DFT results

We ran r²SCAN on MgSc4Co5 (P4/mmm) and found that its density of electronic states g(E) within roughly 0.2 eV on either side of the Fermi level is 0.377 states/eV per atom. When hafnium(IV) selenide (R-3m, rhombohedral) is calculated with r²SCAN, the computed bandgap energy is 0.7 eV. In the lab, HfSe2 (P-3m1) shows a band gap of 1.1 eV. When Cd3SbBr3 (Pm, monoclinic) is calculated with r²SCAN, the conduction-band effective mass is 0.19 m_0. When Co4Pt3Mn2 (C2/m, monoclinic) (-1.2% biaxial strain in the (001) plane) is calculated with r²SCAN, the density of electronic states g(E) within roughly 0.2 eV on either side of the Fermi level is 0.605 states/eV per atom, the degree of spin polarisation around EF is -47.98 % and the largest single-site spin moment (m_max) is 3.814 μB. When Ca2LuPd7P3 (I-4m2, tetragonal) is calculated with PBEsol+DMFT, the long-time d-shell moment in the paramagnet (maximum over sites) is 0.024 μB, the largest instantaneous d-shell magnetic moment is 0.681 μB and the quasiparticle mass enhancement 1/Z is 1.006. When Mo2VSe6 (C2/m, monoclinic) is calculated with rev-vdW-DF2, the mean distance between the selenium site and the 3 closest atoms is 2.543 Å. We ran r²SCAN on Ruddlesden-Popper distrontium titanate and found that its mean atomic volume is 14 Å³/atom. As measured, Sr2TiO4 (I4/mmm) has a volume of 13.58 Å³/atom (diffraction). When SnPt3S4Se4 (P3m1, trigonal) (at 2 GPa) is calculated with r²SCAN+D3(BJ), the length of lattice vector a is 3.658 Å, the lattice constant c is 20.57 Å, the ρ is 7.995 g cm⁻³, the mean nearest-neighbor separation is 2.489 Å, the minimum distance from S to its nearest neighbors is 2.407 Å and the longest S bond length in the first coordination shell is 2.567 Å. When MnAuAg (I4mm, tetragonal) is calculated with PBEsol, the total magnetic moment per atom is 1.3 μB per atom. We ran OFR2 on Sr2Cu2Al (R-3m, rhombohedral) (+1.2% biaxial strain in the (0001) plane) and found that its density of electronic states g(E) within roughly 0.2 eV on either side of the Fermi level is 0.690 states/eV per atom. We ran PET-OMat-S (machine-learned potential) on CsNbCl3 (P63/mmc, hexagonal) and found that its mean atomic volume is 30 Å³/atom. We ran PBEsol on a nanosheet of HfSSe and found that its ionization energy is 5.7 eV.